Simulation summary

compound	space group	case	experimental value	functional	remark	result
zinc-blende indium monoantimonide(110) slab	-	t$_{film}$ = 11.5 Å	-	DFT (PBEsol)	-	mean distance to the nearest neighbour 2.810 Å; distance between the film's outermost nuclei 9.778 Å; shortest distance between two atoms 2.791 Å
diaspore (HAlO$_2$)	Pnma	(010) slab, t$_{film}$ = 5.7 Å	HAlO2 (boehmite, Cmcm): mean surface energy 0.5 J/m² (surface enthalpy)	SevenNet-0 (machine-learned potential)	-	surface energy 1.3 J/m2
o-hafnium(IV) oxide	Pca2$_1$	-	HfO2 (P21/c): volume 11.53 Å³/atom (diffraction)	DFT (PBEsol)	-	volume 11 Å³/atom
magnesium manganese germanide MgMnGe	-	(001) surface slab, thickness ≈ 13 Å, Cd substituted for the outermost Mg	-	DFT (r2SCAN)	-	largest spin moment on one atom 2.772 μB
Li3AgBe4P4	I4mm	neutral P vacancy (site 2 of 3), 24-atom cell	-	DFT (PBE)	doubtful	net spin moment of the cell 0.032 μB; largest spin moment on one atom 0.001 μB
monoclinic BiSbSeTe$_2$(010) slab	Cm	t$_{film}$ = 6.4 Å	-	DFT (PBEsol)	-	calculated smallest direct gap 0.186 eV
trigonal ordered Ga$_{0.75}$Al$_{0.25}$As	P3m1	substitutional Si on the Al site, 1 of 4 replaced	-	DFT (PBE)	-	lattice constant a 4.080 Å; lattice constant c 13.28 Å; mean distance from the doped site to its 4 nearest neighbours 2.453 Å; change in volume per atom 0.238 %
rutile tin(IV) oxide(100) slab	P4$_2$/mnm	t$_{film}$ = 4.8 Å	SnO2 (rutile, P42/mnm): electron affinity 4.5 eV (approximate, from conduction band minimum versus vacuum)	revPBE	-	electron affinity 5.8 eV
tetragonal cobalt hafnium silicide Co$_2$HfSi$_2$	I4/mmm	substitutional Zr on the Hf site, at a (001) biaxial strain of -1.5% (ordered structure's axes), site fraction 1/5	-	DFT (PBE)	-	lattice constant a 3.680 Å; lattice constant c 9.717 Å; mean distance from the doped site to its 16 nearest neighbours 2.953 Å; change in volume per atom 0.171 %
GaS (gallium monosulfide)	-	substitutional Ge on the Ga site in a sheet, 1 of 18 replaced	-	DFT (PBEsol)	-	calculated widest gap near the Fermi level 1.738 eV; calculated gap between filled and empty levels 0.000 eV
monoclinic ordered CdS$_{0.8}$Se$_{0.2}$	Cm	substitutional As on the S site (site 1 of 4), 1 of 12 replaced	-	PW91	doubtful: the moment doesn't fit the electron count, so bands are partly filled on this k-mesh	net spin moment of the cell 0.557 μB; largest spin moment on one atom 0.102 μB
β-quicksilver(101) slab	-	t$_{film}$ = 12.5 Å	-	DFT (LDA)	-	density of states within about 0.2 eV of the Fermi level 0.234 states/eV per atom
monoclinic ordered MoS$_{0.5}$Se$_{1.5}$	Cm	atomically thin sheet, number of layers: 3	-	optB88-vdW	doubtful	electron affinity 4.0 eV
tetragonal Rh-Pb compound RhPb$_2$	I4/mcm	neutral Rh vacancy defect, periodic cell with 24 atoms	-	DFT (PBE)	-	density of states within about 0.4 eV of the Fermi level 0.601 states/eV per atom
orthorhombic SnSi$_2$Ge$_3$	Imm2	-	-	hybrid DFT (HSE06)	-	calculated smallest direct gap 1.147 eV
orthorhombic Mn-Fe-Ni compound MnFeNi$_2$	Pmmm	-	-	PET-OMat-S (machine-learned potential)	-	lowest optical phonon at the zone centre (negative if imaginary) 144.6 cm⁻¹